Calculated properties

Calculations on ZnInAl (#99) with GGA-PBEsol yield a density of 5.780 g/cm^3, a ⟨d$_{NN}$⟩ of 2.687 Å, an a-axis length of 3.103 Å, a lattice parameter c of 6.181 Å and a ⟨d$_{NN}$⟩ (In site, 9-fold coordination) of 2.983 Å.

Calculations on KSr$_{2}$AsF$_{2}$ (#187) (pressure: 2 GPa) with DFT-LDA yield a V/N of 21.9 Å^3/atom.

With PBE0@PBE, we obtain for InGa$_{5}$P$_{6}$ (#156) a calculated electronic band gap of 2.36 eV.

With GGA-PBEsol, we obtain for KLaTi$_{2}$O$_{6}$ (#123) (under +2.4% shear between [100] and [001]) (remark: doubtful) a m$_{h}$* (harmonic average over directions) of 1.184 mₑ.

With GGA-PBE, we obtain for Rb$_{2}$PtF$_{6}$ (#164) (under +2.25% shear between [11$\bar{2}$0] and [1$\bar{1}$00]) a static dielectric constant κ of 7.5.

Calculations on a nanosheet of TiS$_{2}$ (fixed TiSe$_{2}$ cell) with r2SCAN+SOC yield a calculated E$_{g}$^dir of 0.750 eV.

Calculations on orthorhombic SrSnO3 (Pnma) with PBE+D3(BJ) (remark: doubtful) yield a m$_{h}$* (harmonic average over directions) of 1.884 mₑ.

Experimentally, Au (Fm-3m) has a volume of 16.96 Å³/atom (diffraction). Calculations on Au with GGA-PBEsol yield a V/N of 17.0 Å^3/atom.

Calculations on K2PbSnBr6 (P4/mmm) with GGA-PBE yield a m$_{h}$* (harmonic average over directions) of 0.110 mₑ.

With HSEsol, we obtain for ordered AlP$_{0.4}$As$_{0.6}$ (#44) a calculated E$_{g}$^dir of 2.057 eV.

Calculations on Hf$_{4}$ZrCN$_{4}$ (#160) with LAK yield a mean density of states in a window of roughly ±0.2 eV centred on E$_{F}$ of 0.298 states/eV per atom.

Experimentally, GaLuO3 (phase not stated) has a density of 8.8 g/cm³. With GGA-PBEsol, we obtain for GaLuO$_{3}$ (#146) a density of 8.184 g/cm^3, a ⟨d$_{NN}$⟩ of 2.013 Å, an a-axis length of 5.419 Å, a lattice parameter c of 14.01 Å and a ⟨d$_{NN}$⟩ (Lu site, 6-fold coordination) of 2.224 Å.

With PET-MAD-S 1.6+D3(BJ) (machine-learned potential), we obtain for W$_{3}$MoSe$_{4}$Te$_{4}$ (#25) (uniaxial [001] strain of -1%) a V/N of 23.2 Å^3/atom.

In the lab, Pb (Fm-3m) shows a volume of 30.33 Å³/atom (diffraction). Calculations on bcc Pb with GGA-PBEsol yield a V/N of 29.8 Å^3/atom.

Calculations on InCoO$_{3}$ (#99) (pressure: 6 GPa) with GGA-PBE (remark: doubtful) yield a mean density of states in a window of roughly ±0.2 eV centred on E$_{F}$ of 0.367 states/eV per atom.

Calculations on Cd$_{3}$Hg$_{3}$S$_{5}$Te (#156) with PET-OMat-S (machine-learned potential) (remark: without LO-TO splitting) yield a highest phonon wavenumber at q = 0 (without LO–TO splitting) of 271 1/cm.